First-principles data

compound & symmetry & case & method & remark & result & experiment \\
\hline
Cd4SeTe3 & Pc & Bi_Te center (site 2 of 3), 1 out of 12 & DD-r2SCANH & doubtful & calculated widest DOS gap near the Fermi level EF 0.226 eV; M_tot per cell 1 Bohr magnetons; largest local magnetic moment (spin contribution) 0.304 Bohr magnetons & - \\
Cu3TeS3F & R3m & V_S× center, supercell of 32 atoms & sX-LDA & - & calculated widest DOS gap near the Fermi level EF 0.995 eV; calculated HOMO-LUMO energy gap ΔEHL 0.995 eV & - \\
In3Ga4P6As & Imm2 & - & HSE06 & - & calculated widest DOS gap near the Fermi level EF 1.621 eV; calculated HOMO-LUMO energy gap ΔEHL 1.621 eV & - \\
InSiTe3 & P-31m & S_Si center, 1 out of 6 & HSE06+D3(BJ) & - & calculated widest DOS gap near the Fermi level EF 0.301 eV; calculated HOMO-LUMO energy gap ΔEHL 0.301 eV & - \\
MnCl4 & C2/c & V_Mn× center, supercell of 30 atoms & DD-RSH-CAM & doubtful & calculated widest DOS gap near the Fermi level EF 0.999 eV & - \\
In4P3Sb & Pmm2 & - & r2SCAN & - & calculated widest DOS gap near the Fermi level EF 0.282 eV; calculated HOMO-LUMO energy gap ΔEHL 0.282 eV & - \\
β-Si3N4 & - & Nb_Si center, x_Nb = 4.17% & HSE06 & - & calculated widest DOS gap near the Fermi level EF 2.048 eV; calculated HOMO-LUMO energy gap ΔEHL 1.974 eV; M_tot per cell 1 Bohr magnetons & undoped Si3N4 (amorphous): band gap = 5.0 eV (stoichiometric) \\
ScGa4Al3N8 & Cm & O_i× center, supercell of 32 atoms & DD-r2SCANH+SOC & - & calculated widest DOS gap near the Fermi level EF 4.592 eV; calculated HOMO-LUMO energy gap ΔEHL 4.592 eV & - \\
Fr2AsOF5 & I4mm & V_Fr× center, supercell of 36 atoms & v2-sregTM & - & calculated widest DOS gap near the Fermi level EF 3.659 eV; calculated HOMO-LUMO energy gap ΔEHL 0.000 eV & - \\
Ba3SiO5 & I4/mcm & Ir_Si center, 1 out of 4 & HISS & - & calculated widest DOS gap near the Fermi level EF 2.593 eV; calculated HOMO-LUMO energy gap ΔEHL 2.593 eV; M_tot per cell 1 Bohr magnetons; largest local magnetic moment (spin contribution) 0.459 Bohr magnetons & - \\
stannite Cu2CdSnS4 & - & Te_Cu center, 1 out of 8 & HSE06 & - & calculated widest DOS gap near the Fermi level EF 0.679 eV; calculated HOMO-LUMO energy gap ΔEHL 0.000 eV & undoped Cu2CdSnS4 (tetragonal, I-42m): band gap = 1.4 eV \\
wolframite-type InTaO4 & - & Mo_Ta center, 1 out of 4 & PBEsol & - & calculated widest DOS gap near the Fermi level EF 2.640 eV; calculated HOMO-LUMO energy gap ΔEHL 0.000 eV & - \\
MgZn5S5Se & R3m & Zn_i× center, supercell of 36 atoms & HSE06 & - & calculated widest DOS gap near the Fermi level EF 1.688 eV; calculated HOMO-LUMO energy gap ΔEHL 1.688 eV & - \\
MgCdO2 & Pmmn & - & HSE06 & - & calculated widest DOS gap near the Fermi level EF 2.562 eV; calculated HOMO-LUMO energy gap ΔEHL 2.562 eV & - \\
Sr2MnGe2O7 & P-421m & S substituting for O (site 2 of 3), 1 in 28 & HSE06 & - & calculated widest DOS gap near the Fermi level EF 3.260 eV; calculated HOMO-LUMO energy gap ΔEHL 3.260 eV; M_tot per cell 20 Bohr magnetons; largest local magnetic moment (spin contribution) 4.256 Bohr magnetons & undoped Sr2MnGe2O7 (P-421m): band gap = 3.5 eV (powder, diffuse reflectance) \\
Ca7CuPt2O12 & C2 & H_O center (site 3 of 6), 1 out of 24 & PBEsol & - & calculated widest DOS gap near the Fermi level EF 1.273 eV; calculated HOMO-LUMO energy gap ΔEHL 0.000 eV & - \\